Within rev-vdW-DF2, InSbSeTe2 (space group Cm) is found to have a V/N of 30.0 Å^3/atom. CdSn3Te4 (space group Pm-3m) was studied in PBEsol, where its V/N equals 29.9 Å^3/atom. AgHg2InSe2S2 (space group Fmm2) was studied in PBEsol, where its V/N equals 26.3 Å^3/atom. Within r2SCAN, Zr4Zn3Al (space group P4/mmm) is found to have a V/N of 18.6 Å^3/atom. Within PBEsol, Ba2RaAl3Si3H3 (space group R3) is found to have a V/N of 20.8 Å^3/atom. Within r2SCAN, Zr3Ir2RhAl3 (space group P-62m) is found to have a V/N of 17.3 Å^3/atom. LuPdAl (space group P-62m) was studied in MACE-MPA-0 (machine-learned potential) (remark: doubtful: it relaxed to a cell whose proportions differ from the given one's by over 8%), where its V/N equals 19.4 Å^3/atom. Y3Ni2Zn (space group P4/mmm) was studied in PBEsol, where its V/N equals 19.6 Å^3/atom. Within PET-OMat-S (machine-learned potential), Rb2CuAuCl6 (space group I4/mmm) is found to have a V/N of 28.6 Å^3/atom. When AgInSe2 (I-42d) is measured, the volume is 27.00 Å³/atom (diffraction). Within r2SCAN, AgInSe2 (space group C2/m) is found to have a V/N of 22.6 Å^3/atom. CaNi4Ge6 (space group I-42m) was studied in r2SCAN, where its V/N equals 15.6 Å^3/atom. Within r2SCAN+D3(BJ)-ATM, Sc3NO3 (space group P21/m) is found to have a V/N of 11.4 Å^3/atom.